Computed values

Zr2CSi (Pmm2, #25)
functional: PET-MAD-S 1.6 (machine-learned potential)
energy of formation: -0.32 eV/atom

MnBr2 (C2/m, #12), +1.6% biaxial strain in the (001) plane, other dimensions held
functional: r2SCAN+rVV10
remark: doubtful
mean electron mass: 1.79 m_e

HfCo2 (Fd-3m, #227)
functional: PBEsol
lowest optical phonon at the zone centre (negative if imaginary): 109.3 cm⁻¹

ZrTiGe2 (P2/m, #10)
functional: PBE
energy of formation: -0.52 eV/atom

CdI2-type SnSe2
functional: PBE+D3(BJ)
lattice constant a: 3.841 Å
lattice constant c: 6.009 Å
density: 5.984 g/cm³
mean distance to the nearest neighbour: 2.731 Å
lab value: a = 3.811, c = 6.137 Å (powder X-ray diffraction), density 6.01 g/cm³ (trigonal)

TiSi2C2Sn (P3m1, #156), at 8 GPa
functional: PBE
remark: doubtful
spin polarisation near the Fermi level: 26.72 %

In6WO12 (R-3, #148), -1% uniaxial strain along [11-20]
functional: r2SCAN
lattice constant c: 8.996 Å
density: 7.531 g/cm³
mean distance to the nearest neighbour: 2.021 Å
shortest distance from In to its first shell of neighbours: 2.066 Å
longest distance from In to its first shell of neighbours: 2.307 Å
mean transverse strain: 0.336 %
lab value: unstrained In6WO12 (R-3): a = 9.494, c = 8.952 Å

BaSrZr2O6 (I-42m)
functional: SevenNet-0 (machine-learned potential)
remark: without LO-TO splitting
top optical phonon: 768 cm-1

Co (Fm-3m, #225)
functional: PBEsol
density: 9.380 g/cm³
mean distance to the nearest neighbour: 2.453 Å
lattice constant a: 3.469 Å
mean distance from the Co site to its 12 nearest neighbours: 2.453 Å
lab value: density 8.65 g/cm³ (fcc (A1), 293 K), a = 3.552 Å (β, fcc, 298 K)

La2Au4CdGe (R-3m, #166), +0.8% biaxial strain in the (10-10) plane
functional: PBEsol
energy relative to the unstrained cell: 0.460 meV/atom
mean in-plane stress, positive in tension: 0.555 GPa

GeSi2N4 (Pm, #6)
functional: PBE
hole mass (harmonic mean over directions): 1.171 m_e

Hf7CN6 (R-3m, #166), +1% biaxial strain in the (0001) plane
functional: r2SCAN
strain normal to the (0001) plane: -0.779 %

KBaTi2O6 (P4/mmm, #123), +0.8% biaxial strain in the (001) plane
functional: LDA
theoretical band gap: 0.00 eV

HfTiSe4 (Cmmm, #65), +4.5% uniaxial strain along [100]
functional: r2SCAN
density of states within about 0.2 eV of the Fermi level: 0.059 states/eV per atom
energy relative to the unstrained cell: 19.80 meV/atom
uniaxial stress, positive in tension: 5.578 GPa

IrSbTe (Pca21)
functional: PBEsol
volume: 21.9 Å³/atom

GaBNP (P3m1), at 6 GPa
functional: SCAN
density of states within about 0.2 eV of the Fermi level: 0.150 states/eV per atom